| compound | symmetry | system | experimental value | functional | remark | calculated smallest direct gap [eV] |
|---|---|---|---|---|---|---|
| ordered PbCd2Se1.5Te1.5 | #8 | P = 1.5 GPa | - | GW (G₀W₀@r2SCAN) | - | 1.802 |
| γ-TeO2 | P212121 | +2% uniaxial strain along [001], other dimensions held | unstrained TeO2 (alpha-TeO2 (paratellurite), P41212): smallest direct gap 3.79 eV (powder, diffuse reflectance spectroscopy) | DSH+SOC | doubtful: a control may not isolate what it is meant to, or may not be quite as described | 5.499 |
| Zr2N2Te | #71 | - | - | BLYP | - | 0.498 |
| Zr2N2O | #139 | biaxially strained by +2% in the (100) plane | - | SCAN+rVV10 | - | 2.301 |